First-principles data

Compound & Symmetry & System & experiment & Method & Remark & Result \\
\hline
AgAlSb$_4$O$_{12}$ & No. 10 & - & - & SevenNet-l3i5 (machine-learned potential) & - & frequency of the lowest Γ-point optical mode (negative values denote imaginary frequencies) 13.38 cm^-1 \\
BiAlO$_3$ & No. 160 & 5 GPa & - & HSE06@PBE & - & theoretical energy band gap 3.9 eV \\
K4MoCO6 & C2 & - & - & r2SCAN & - & formation enthalpy -1.8 eV atom⁻¹ \\
WMoO6 & - & sheet, -1.2% biaxial strain in its plane & - & PBE & - & average nearest-neighbor distance 1.795 Å; thickness excluding van der Waals radii 6.580 Å; longest W–neighbour distance in the first coordination sphere 1.928 Å \\
ScGaAl$_2$N$_4$ & No. 111 & - & - & PBEsol & - & reciprocal of the direction-averaged inverse hole effective mass 2.696 m₀; polycrystalline shear modulus in the Voigt-Reuss-Hill approximation 76.95 GPa; isotropic Young's modulus in the Voigt–Reuss–Hill (VRH) scheme 202.0 GPa; elastic modulus C$_{11}$ 238.0 GPa; elastic modulus C$_{12}$ 147.7 GPa \\
InGa$_5$As$_6$ & No. 156 & -2% strain applied along the [0001] axis & - & PBEsol & without LO-TO splitting & highest-frequency Γ mode without LO–TO splitting 275 cm^-1 \\
AlB2-type WB$_2$ & - & - & - & PBE & - & formation enthalpy -0.1 eV atom⁻¹ \\
La$_2$ScGaO$_6$ & No. 123 & - & - & PBEsol & - & CBM effective mass 0.59 m₀ \\
Al2Cu & Fm-3m & at 20 GPa & Al2Cu (I4/mcm) at ambient pressure: volume = 14.96 Å³/atom (diffraction) & PW91 & - & V/N 14 A^3/atom \\
Cs$_2$SnICl$_5$ & No. 107 & under biaxial strain of +3% in the (100) plane & - & GLLB-SC & - & CBM effective mass 0.76 m₀ \\
Ta3VO10 & Pm & - & - & PBE & doubtful & CBM effective mass 1.63 m₀ \\
ZrSn2S6 & - & sheet, -1% biaxial strain in its plane & - & PBEsol & - & valence band maximum below the vacuum level 6.6 eV \\
SnSi$_3$ & No. 160 & lattice parameters set to GeSi$_3$ values & - & SevenNet-0 (machine-learned potential) & - & elastic modulus C$_{44}$ 28.69 GPa \\
InGaP$_2$ & No. 39 & - & - & PET-OMAD-S+D3(BJ) (machine-learned potential) & - & total energy with respect to the Pmn21-ordered phase -3.569 meV per atom \\
IrSn$_4$ & No. 68 & - & IrSn4 (I41/acd): band gap = 0 eV (a metal, no gap) & revPBE & - & theoretical energy band gap 0.0 eV \\
AuTe2I & Pmma & +0.5% uniaxial strain along [001] & - & r2SCAN & - & longest Au–neighbour distance in the first coordination sphere 2.713 Å; strain averaged over the two transverse directions -0.183 % \\
InLiO & No. 123 & - & - & PBE & - & V/N 14 A^3/atom \\
CoIr & No. 194 & - & - & LAK & not the ground state & electronic DOS in a window of about ±0.2 eV centered on the Fermi energy 0.718 states/eV per atom; average Fermi velocity 4.421 10⁵ m/s; spin polarization ratio near the Fermi energy -56.76 %; largest local magnetic moment (spin contribution) 2.204 μB \\
ZrMoS4 & Cm & - & - & optB88-vdW & - & V/N 20 A^3/atom \\
Tl2Te5 & I4/m & - & - & SCAN & - & V/N 36 A^3/atom \\
SnSSe & No. 8 & under biaxial strain of +1.6% in the (001) plane & SnSSe (alloy, P-3m1): band gap = 1.59 eV (nanostructure, diffuse reflectance) & LDA & - & theoretical energy band gap 0.5 eV \\
HfZrGeSiO8 & I-4 & - & - & PBE & - & V/N 10 A^3/atom \\
AgGeF$_6$ & No. 2 & - & - & SevenNet-l3i5 (machine-learned potential) & - & polycrystalline shear modulus in the Voigt-Reuss-Hill approximation 12.05 GPa; isotropic Young's modulus in the Voigt–Reuss–Hill (VRH) scheme 30.59 GPa; polycrystalline Poisson's ratio ν (Hill average) 0.270; longitudinal sound speed in the polycrystalline material 2.986 km s⁻¹; v$_t$ (polycrystal) 1.677 km s⁻¹; Θ$_D$ (elastic) 229.1 K \\
InAl$_3$O$_6$ & No. 148 & ordered R3 structure with 12% unlike-atom pairs & - & mBJ & doubtful & reciprocal of the direction-averaged inverse hole effective mass 2.165 m₀ \\
ZrPtSe4 & P-3m1 & - & - & r2SCAN & - & electronic DOS in a window of about ±0.2 eV centered on the Fermi energy 0.125 states/eV per atom \\
Mg$_2$PBr & No. 187 & +3% shear, axes [1-100] and [11-20] & - & GLLB-SC & doubtful & reciprocal of the direction-averaged inverse hole effective mass 1.054 m₀ \\
TiV & Cmmm & - & - & WC & - & electronic DOS in a window of about ±0.2 eV centered on the Fermi energy 2.070 states/eV per atom; average Fermi velocity 2.962 10⁵ m/s \\
Pt$_4$TiSi$_3$ & No. 6 & under biaxial strain of -2.4% in the (010) plane & - & PBEsol & - & V/N 15 A^3/atom \\
HfNb$_3$O$_8$ & No. 121 & - & - & SevenNet-l3i5 (machine-learned potential) & without LO-TO splitting & highest-frequency Γ mode without LO–TO splitting 625 cm^-1 \\
hcp Re & No. 194 & - & volume = 14.71 Å³/atom (diffraction) & EAM (force field) & - & V/N 15 A^3/atom \\
Cs$_3$Bi$_2$ & No. 15 & +1% uniaxial deformation along [100], cell otherwise fixed & - & revPBE & - & electronic DOS in a window of about ±0.2 eV centered on the Fermi energy 1.182 states/eV per atom \\
W$_3$GeSi$_5$ & No. 8 & - & - & LDA & doubtful & electronic DOS in a window of about ±0.2 eV centered on the Fermi energy 0.093 states/eV per atom \\